Calculated properties

With DFT-LDA, we obtain for BaPdPbSi2 [I4mm, #107] (on the lattice of BaPdGeSi2) a calculated band gap of 0.0 eV.

With r2SCAN meta-GGA, we obtain for Rb2Be2BrCl5 [Cm, #8] a mean distance from Cl to its nearest neighbour of 1.996 Å and a mean distance from Br to its nearest neighbour of 2.238 Å.

With HSE06 hybrid DFT, we obtain for AgZn2InSe4 [I-42m, #121] (-3% biaxial strain in the (001) plane) a lattice constant a of 5.721 Å, a lattice constant c of 12.20 Å, a density of 5.568 g/cm³, a mean distance to the nearest neighbour of 2.500 Å, a shortest distance from Ag to its first shell of neighbours of 2.618 Å and a longest distance from Ag to its first shell of neighbours of 2.618 Å.

Calculations on LiSe3S5 [P1] with rVV10 yield an energy of formation of -0.2 eV/atom.

Calculations on NbPd2 [Immm] with WC yield a density of states within about 0.2 eV of the Fermi level of 0.627 states/eV per atom and a mean Fermi velocity of 5.396 10⁵ m/s.

Calculations on CdSiP2 [I-42d, #122] (+2% biaxial strain in the (100) plane) with DFT (PBEsol) (remark: without LO-TO splitting) yield a top optical phonon of 463 cm-1.

Calculations on ScNb2Pt6Ni3 [C2/m] with DFT-LDA yield a calculated band gap of 0.0 eV.

With SG4, we obtain for α-VIr [Cmmm, #65] (+2.4% uniaxial strain along [010], other dimensions held) a lowest optical phonon at the zone centre (negative if imaginary) of 117.5 cm⁻¹.

Calculations on B2 NiMn [Pm-3m] (+4.5% uniaxial strain along [111], other dimensions held) with HISS (remark: without LO-TO splitting) yield a top optical phonon of 254 cm-1.

Calculations on HfTe2 [P-3m1, #164] with DFT (PBEsol) yield a volume of 29 Å³/atom.

With DFT-LDA, we obtain for SiB [R3m] a volume of 10 Å³/atom.

Calculations on NaAg2InCl6 [R3, #146] (-1.5% biaxial strain in the (0001) plane) with HISS yield a calculated band gap of 4.1 eV.

Calculations on WCu3 [P63/mmc, #194] (on the lattice of WIr3) with vdW-DF3-opt2 yield a calculated band gap of 0.0 eV.

With rVV10, we obtain for La2YTl3Se6 [C2/m, #12] (remark: doubtful: it includes the strain energy of another functional's geometry) an energy of mixing from LaTlSe2 and YTlSe2 in the R-3m structure of 4.217 meV/atom.

Calculations on Ba3In2As4 [C2/m, #12] with r2SCAN meta-GGA yield a volume of 32 Å³/atom.

With HSE06 hybrid DFT, we obtain for BaPt4Cd [F-43m, #216] (on the lattice of BaPt4In) a lowest optical phonon at the zone centre (negative if imaginary) of 63.08 cm⁻¹.

With AM05, we obtain for Co5Al4Pb [P4/mmm, #123] a density of states within about 0.2 eV of the Fermi level of 0.556 states/eV per atom.

Calculations on Ni4TeS3 [Pm, #6] (+1.5% uniaxial strain along [100], other dimensions held) with r2SCAN+rVV10 (remark: without LO-TO splitting) yield a top optical phonon of 362 cm-1.

Calculations on TaTiW2 [Fm-3m, #225] with DFT (PBEsol) yield a volume of 16 Å³/atom.

Calculations on Hf2Sn [I4/mcm, #140] with HSE12s yield a density of states within about 0.2 eV of the Fermi level of 0.268 states/eV per atom.

With HSEsol, we obtain for IrNiCuAl [F-43m] (on the lattice of IrPtCuAl) a net moment of 0.1 μB/atom.

With PET-MAD-S 1.6 (machine-learned potential), we obtain for Mg3BN3 [P4/mmm, #123] (-2% biaxial strain in the (001) plane) a volume of 10 Å³/atom. Experiment gives unstrained Mg3BN3 (P63/mmc) a volume of 12.46 Å³/atom (diffraction).

Calculations on NaLiIn2Te4 [I-4, #82] with DFT-LDA yield an energy of formation of -0.5 eV/atom.

With PET-OMat-S (machine-learned potential), we obtain for Ta2GeC [R3m, #160] a bulk modulus of 212 GPa.

With DFT (PBEsol), we obtain for ScIn2N3 [P-3m1, #164] (-1.5% biaxial strain in the (0001) plane) a volume of 12 Å³/atom.

With WC, we obtain for LiBa2NS [P4/mmm, #123] a reflectance at 589 nm of 21.46 %, a refractive index at 589 nm of 2.658, an extinction coefficient at 589 nm of 0.394, a refractive index at 193 nm of 1.875 and an extinction coefficient at 193 nm of 1.861.

Calculations on Pb2Fe2OS2F2 [I4/mmm, #139] (at 4 GPa) with DFT (PBEsol) yield a lowest optical phonon at the zone centre (negative if imaginary) of 53.82 cm⁻¹.

Calculations on Ba3Se2Te [P-3m1, #164] with r2SCAN meta-GGA yield a hole mass (harmonic mean over directions) of 0.580 m_e.

With optB86b-vdW, we obtain for P2SSe2 [R-3m, #166] a volume of 20 Å³/atom.

With HSE06 hybrid DFT, we obtain for Ba2SrPbS4 [P2/m, #10] a calculated band gap of 3.0 eV.

Calculations on W6GeSi [Pm-3] with SevenNet-0 (machine-learned potential) yield a shear modulus (Hill average) of 81.09 GPa, a Young's modulus (Hill average) of 222.0 GPa, an elastic constant C11 of 500.1 GPa, an elastic constant C12 of 172.7 GPa, an elastic constant C44 of 48.56 GPa and a Poisson's ratio (Hill average) of 0.369.

Calculations on Ta6CN5 [P-31m, #162] with r2SCAN meta-GGA yield a density of 15.17 g/cm³, a mean distance to the nearest neighbour of 2.204 Å, a lattice constant a of 5.148 Å, a lattice constant c of 5.569 Å and a mean distance from the Ta site to its 6 nearest neighbours of 2.210 Å.